First-principles data

TiAuIn2 [#123] by HISS+SOC → D(E) averaged from about 0.2 eV below to about 0.2 eV above E_F 0.447 states/eV per atom, mean magnitude of the group velocity on the Fermi surface 5.481 10⁵ m/s
TaRuPt4 [#216] by HSE06 → D(E) averaged from about 0.2 eV below to about 0.2 eV above E_F 0.422 states/eV per atom, spin polarization near E_F -31.02 %, maximum local spin moment 2.034 Bohr magnetons
LaAgN [#129] by AM05 → D(E) averaged from about 0.2 eV below to about 0.2 eV above E_F 0.217 states/eV per atom
TiNbWAg [#47] by PBEsol → D(E) averaged from about 0.2 eV below to about 0.2 eV above E_F 0.866 states/eV per atom, mean magnitude of the group velocity on the Fermi surface 3.662 10⁵ m/s, G_VRH 66.69 GPa, E_VRH 179.2 GPa, direction-averaged ω_p 4.909 eV, product of resistivity and electron mean free path, averaged over directions 9.270 10⁻¹⁶ Ω m²
Zr2Ag3 [#129], ε_biax = +1% in the (100) plane by r²SCAN → D(E) averaged from about 0.2 eV below to about 0.2 eV above E_F 0.583 states/eV per atom, E_strain 0.809 meV atom⁻¹, average of the two in-plane principal stresses (tension taken as positive) 0.780 GPa
Ti2NbZn3 [P4/mmm] by rev-vdW-DF2 → D(E) averaged from about 0.2 eV below to about 0.2 eV above E_F 0.945 states/eV per atom
V4Rh [#87] by r²SCAN → D(E) averaged from about 0.2 eV below to about 0.2 eV above E_F 0.696 states/eV per atom
YCu4Si2 [#139] by HSE03 → D(E) averaged from about 0.2 eV below to about 0.2 eV above E_F 0.281 states/eV per atom
TaNiGa [#189] by LDA → D(E) averaged from about 0.2 eV below to about 0.2 eV above E_F 0.473 states/eV per atom
TcNiPdSe6 [#149] by r²SCAN (remark: doubtful: a missing or small moment may come from starting with too little spin, or none) → D(E) averaged from about 0.2 eV below to about 0.2 eV above E_F 0.853 states/eV per atom, maximum local spin moment 0.000 Bohr magnetons
Ba2RuZnO6 [#225], -1% uniaxial deformation along [111] by LDA (remark: not the ground state) → D(E) averaged from about 0.2 eV below to about 0.2 eV above E_F 0.601 states/eV per atom, spin polarization near E_F 63.40 %, maximum local spin moment 1.050 Bohr magnetons
TiSnS3Se [#6] by r²SCAN+D3(BJ)+SOC → D(E) averaged from about 0.2 eV below to about 0.2 eV above E_F 0.152 states/eV per atom
BaMn2Bi2 [#139], 1.5 GPa by PBEsol → D(E) averaged from about 0.2 eV below to about 0.2 eV above E_F 0.152 states/eV per atom, maximum local spin moment 3.752 Bohr magnetons; vs expt.: BaMn2Bi2 (ThCr2Si2-type, I4/mmm) at ambient pressure: ordered moment 3.83 μB (single crystal, for Mn, 4 K, single-crystal neutron diffraction)
MoAl [#123] by SCAN → D(E) averaged from about 0.2 eV below to about 0.2 eV above E_F 0.579 states/eV per atom, mean magnitude of the group velocity on the Fermi surface 7.479 10⁵ m/s
Rh3Si [#140] by PBEsol → D(E) averaged from about 0.2 eV below to about 0.2 eV above E_F 0.828 states/eV per atom, G_VRH 102.1 GPa, E_VRH 271.7 GPa, elastic modulus C11 407.1 GPa, elastic modulus C12 177.5 GPa, elastic modulus C13 202.3 GPa
TaSiC2 [#186] by r²SCAN → D(E) averaged from about 0.2 eV below to about 0.2 eV above E_F 0.332 states/eV per atom
InGa2Zn [R-3m] by r²SCAN+SOC → D(E) averaged from about 0.2 eV below to about 0.2 eV above E_F 0.342 states/eV per atom, mean magnitude of the group velocity on the Fermi surface 13.84 10⁵ m/s
Zn3AgCu2 [#123] by WC → D(E) averaged from about 0.2 eV below to about 0.2 eV above E_F 0.251 states/eV per atom
Hf2Zr2CN3 [#164] by r²SCAN → D(E) averaged from about 0.2 eV below to about 0.2 eV above E_F 0.250 states/eV per atom
Ta2MnVPt4 [#65] by HSE06 → D(E) averaged from about 0.2 eV below to about 0.2 eV above E_F 0.446 states/eV per atom, spin polarization near E_F -41.63 %, maximum local spin moment 4.011 Bohr magnetons
Mn5Pt [#65] by PBEsol (remark: doubtful) → D(E) averaged from about 0.2 eV below to about 0.2 eV above E_F 0.908 states/eV per atom, spin polarization near E_F 11.53 %, G_VRH 133.6 GPa, E_VRH 322.7 GPa, maximum local spin moment 2.204 Bohr magnetons, Poisson's ratio ν_H in the Hill approximation 0.208
HfNiCuIn [#216], ε_biax = -2% in the (001) plane by PBEsol → D(E) averaged from about 0.2 eV below to about 0.2 eV above E_F 0.421 states/eV per atom, mean magnitude of the group velocity on the Fermi surface 4.233 10⁵ m/s, E_strain 5.077 meV atom⁻¹, average of the two in-plane principal stresses (tension taken as positive) -2.907 GPa
Pd4S (tetrapalladium sulfide) [#114], +3.6% uniaxial deformation along [100] by AM05 → D(E) averaged from about 0.2 eV below to about 0.2 eV above E_F 0.560 states/eV per atom
CaLaZnIn [#216] by WC → D(E) averaged from about 0.2 eV below to about 0.2 eV above E_F 0.529 states/eV per atom, mean magnitude of the group velocity on the Fermi surface 4.194 10⁵ m/s